Computed values

We ran PBE0 on B3 BeTe and found that its elastic constant C33 is 104 GPa, its elastic constant C44 is 53.4 GPa and its elastic constant C66 is 53.4 GPa.
We ran rVV10 on ZnSO4·7H2O [P212121] and found that its elastic constant C33 is 38.1 GPa, its elastic constant C44 is 12.4 GPa and its elastic constant C66 is 19.3 GPa.
When ZrB12 [Fm-3m] is calculated with r2SCAN0, the elastic constant C33 is 443 GPa, the elastic constant C44 is 279 GPa and the elastic constant C66 is 279 GPa. When ZrB12 (Fm-3m) is measured, the C44 is 265 GPa (low-temperature measurement).
We ran rVV10 on α-Ca and found that its elastic constant C33 is 23.2 GPa, its elastic constant C44 is 11.6 GPa and its elastic constant C66 is 11.6 GPa. When it is measured, the C44 is 16.3 GPa (inelastic neutron scattering).
We ran DFT (PBEsol) on NaOsO3 [Pnma, No. 62] and found that its elastic constant C33 is 262 GPa, its elastic constant C44 is 67.4 GPa and its elastic constant C66 is 72.3 GPa.
We ran HSE06+D3 on cubic BaF2 [Fm-3m] and found that its elastic constant C33 is 96.4 GPa, its elastic constant C44 is 26.3 GPa and its elastic constant C66 is 26.3 GPa. Experiment gives it a C44 of 24.95 GPa (CaF2 type, single crystal, 295 K).
When 3C-SiC is calculated with rVV10, the elastic constant C33 is 382 GPa, the elastic constant C44 is 240 GPa and the elastic constant C66 is 240 GPa. As measured, it has a C44 of 256 GPa (β, single crystal, 298 K).
We ran r2SCAN+rVV10 on zircon-type HoVO4 and found that its elastic constant C33 is 340 GPa, its elastic constant C44 is 51.1 GPa and its elastic constant C66 is 18.6 GPa. Measurements on HoVO4 (I41/amd) find a C33 of 310.5 GPa, a C44 of 48.5 GPa and a C66 of 16.07 GPa.
We ran DFT (PBE) on hcp Re [P6_3/mmc, No. 194] and found that its elastic constant C33 is 668 GPa, its elastic constant C44 is 155 GPa and its elastic constant C66 is 172 GPa. In the lab, it shows a C33 of 682.7 GPa (single crystal, 300 K), a C44 of 162.5 GPa (single crystal, 298 K, adiabatic) and a C66 of 171.4 GPa (hexagonal, single crystal, 298 K).
When ferroelectric LiNbO3 [R3c, No. 161] is calculated with r2SCAN meta-GGA, the elastic constant C33 is 240 GPa, the elastic constant C44 is 59.1 GPa and the elastic constant C66 is 72.3 GPa. As measured, it has a C33 of 231 GPa (trigonal ferroelectric, point group 3m, single crystal, 298 K, impedance spectroscopy resonance), a C44 of 59.5 GPa (trigonal ferroelectric, point group 3m, single crystal, 298 K, impedance spectroscopy resonance) and a C66 of 72.8 GPa (single crystal).
When wolframite InNbO4 is calculated with vdW-DF-cx, the elastic constant C33 is 274 GPa, the elastic constant C44 is 66.1 GPa and the elastic constant C66 is 59.5 GPa.
We ran PBE0 on CsCl-type CsBr [Pm-3m] and found that its elastic constant C33 is 28.5 GPa, its elastic constant C44 is 5.7 GPa and its elastic constant C66 is 5.7 GPa. Experiment gives it a C44 of 7.6 GPa (single crystal, 298 K, adiabatic).
We ran HSE06 hybrid DFT on wurtzite AlN [P6_3mc, No. 186] and found that its elastic constant C33 is 380 GPa, its elastic constant C44 is 123 GPa and its elastic constant C66 is 133 GPa. Measurements on it find a C33 of 390 GPa (wurtzite, 300 K), a C44 of 118 GPa and a C66 of 135 GPa (wurtzite, 300 K, obtained as (C11-C12)/2).
When EuIrGe3 [I4mm, No. 107] is calculated with r2SCAN+rVV10, the elastic constant C33 is 181 GPa, the elastic constant C44 is 45.2 GPa and the elastic constant C66 is 47.1 GPa.
We ran AM05 on rock-salt VN [Fm-3m] and found that its elastic constant C33 is 686 GPa, its elastic constant C44 is 132 GPa and its elastic constant C66 is 132 GPa. When VN (Fm-3m) is measured, the C44 is 133 GPa (film, line-focus acoustic microscopy).
We ran r2SCAN+D4 on w-InN and found that its elastic constant C33 is 230 GPa, its elastic constant C44 is 50.8 GPa and its elastic constant C66 is 56.6 GPa. When InN (P63mc) is measured, the C33 is 265 GPa (film, grazing-incidence inelastic x-ray scattering), the C44 is 55 GPa (film, grazing-incidence inelastic x-ray scattering) and the C66 is 58 GPa (film, grazing-incidence inelastic x-ray scattering).